Computed values

When rhombohedral indium(II) selenide ([0001] axis strained uniaxially by -3%) is calculated with HSE06@PBE (remark: doubtful: a single step from semilocal orbitals may not be sound here), the theoretical smallest direct gap is 0.417 eV. When unstrained InSe (rhombohedral, R3m) is measured, the smallest direct gap is 1.35 eV.
We ran GGA-PBEsol on Al2Sc3N5 (space group R-3m) and found that its theoretical smallest direct gap is 1.192 eV.
When Sn9Si3O16 (space group C222) is calculated with GGA-PBEsol, the theoretical smallest direct gap is 1.138 eV.
We ran HSE06@PBE on rutile germanium oxide (space group P4_2/mnm) and found that its theoretical smallest direct gap is 3.906 eV. Experiment gives it a band gap of 4.68 eV (rutile).
When orthorhombic perovskite barium titanium oxide is calculated with HSE, the theoretical smallest direct gap is 4.328 eV. When BaTiO3 (tetragonal, P4mm) is measured, the smallest direct gap is 3.05 eV (single crystal, 298 K, from k^2 extrapolation, optical absorption edge).
We ran HSE on TiSiC2 (space group P3m1) ([0001] axis strained uniaxially by +0.5%) and found that its theoretical smallest direct gap is 1.669 eV.
We ran GGA-PBEsol on KCaHfNbO6 (space group F-43m) and found that its theoretical smallest direct gap is 2.506 eV.
We ran HSE06@PBE on barium aluminum tantalate (space group P4/mmm) (-2% (100) biaxial strain) and found that its theoretical smallest direct gap is 2.999 eV.
When CaMg2As2 (space group P-3m1) (-0.8% (0001) biaxial strain) is calculated with GW (G₀W₀@PBE), the theoretical smallest direct gap is 2.454 eV.
When K2Na2OI2 (space group I4/mmm) (under 1 GPa pressure) is calculated with HSE06@PBE, the theoretical smallest direct gap is 3.045 eV.
We ran HSE06@PBE on Sr2ZrGeO6 (space group Fm-3m) and found that its theoretical smallest direct gap is 6.341 eV.
We ran PBE+U on Ba3SnTi2O9 (space group Cmmm) and found that its theoretical smallest direct gap is 2.917 eV.
When strontium titanium oxide (space group Amm2) is calculated with B3LYP, the theoretical smallest direct gap is 4.356 eV. When SrTiO3 (cubic perovskite, Pm-3m) is measured, the smallest direct gap is 3.77 eV (single crystal, 300 K, spectroscopic ellipsometry).
We ran PBE+D3 on In2GaAlO6 (space group P-6m2) (+1% (0001) biaxial strain) and found that its theoretical smallest direct gap is 1.868 eV.
We ran PBE0@PBE on PbMgS2 (space group R3m) (under 3 GPa pressure) and found that its theoretical smallest direct gap is 2.981 eV.
We ran GW (G₀W₀@PBEsol) on NiAs-type BaO (space group P63/mmc) (+0.5% biaxial strain in the (0001) plane) and found that its theoretical smallest direct gap is 3.737 eV. Experiment gives unstrained BaO (NaCl type, Fm-3m) a smallest direct gap of 3.98 eV (single crystal, 2 K, direct gap at X point).
When K2BaGeO4 (space group I-4) (under 12 GPa pressure) is calculated with GGA-PBEsol, the theoretical smallest direct gap is 3.707 eV.
We ran r2SCAN+rVV10 on rhombohedral Bi2Se3 (space group R-3m) and found that its theoretical smallest direct gap is 0.589 eV. In experiments on it, the band gap is 0.3 eV (rhombohedral, single crystal).
We ran GGA-PBEsol on YAl3O6 (space group R3) ([0001] axis strained uniaxially by +2.4%) and found that its theoretical smallest direct gap is 5.152 eV.
We ran HSEsol on InGaSe2 (space group R3m) and found that its theoretical smallest direct gap is 1.010 eV.
We ran HSE on LiGaC (space group F-43m) and found that its theoretical smallest direct gap is 2.636 eV.
When cubic aluminium phosphide ([110] axis strained uniaxially by +0.8%) is calculated with GW (G₀W₀@PBE), the theoretical smallest direct gap is 4.069 eV. As measured, unstrained AlP (cubic, F-43m) has a smallest direct gap of 3.6 eV (4.2 K, at Γ point).
When WMoO6 (space group P2_1/m) (+2% (001) biaxial strain) is calculated with PBE0@PBE, the theoretical smallest direct gap is 4.604 eV.
When α-CsSnI3 (space group Pm-3m) (+2% uniaxial strain along [001]) is calculated with HSE, the theoretical smallest direct gap is 0.817 eV.
When tetragonal magnesium difluoride (under biaxial strain of -3.6% in the (001) plane, other dimensions fixed) is calculated with HSE, the theoretical smallest direct gap is 9.835 eV. In experiments on unstrained MgF2 (P42/mnm), the optical gap is 11.8 eV (single crystal, approximate one-photon absorption edge).
We ran B3PW91 on zinc-blende aluminium nitride ([111] axis strained uniaxially by +0.75%) and found that its theoretical smallest direct gap is 5.824 eV. In the lab, AlN (F-43m) shows a smallest direct gap of 5.93 eV (film, spectroscopic ellipsometry).
When Ge2Bi2Te5 (space group Cm) (-3% axial strain along [010] at fixed cross-section) is calculated with HSE06@PBE, the theoretical smallest direct gap is 0.792 eV.
We ran DFT-LDA on SnSSe (space group Cm) and found that its theoretical smallest direct gap is 0.772 eV.
We ran HSE06@PBE on AgSe (space group Pnma) (same cell size and shape as AgTe) and found that its theoretical smallest direct gap is 1.266 eV.
When BaMgFeH6 (space group F-43m) is calculated with HSE, the theoretical smallest direct gap is 3.113 eV.
When NaCl-type potassium iodide (under 1.5 GPa pressure) is calculated with r²SCAN, the theoretical smallest direct gap is 4.835 eV. When KI (B1 (NaCl-type), Fm-3m) at ambient pressure is measured, the band gap is 6.2 eV.
We ran PBE+D3(BJ) on moissanite-6H (carborundum) (P63mc starting geometry) and found that its theoretical smallest direct gap is 3.133 eV. Experimentally, SiC (3C, F-43m) has a smallest direct gap of 6.0 eV (298 K).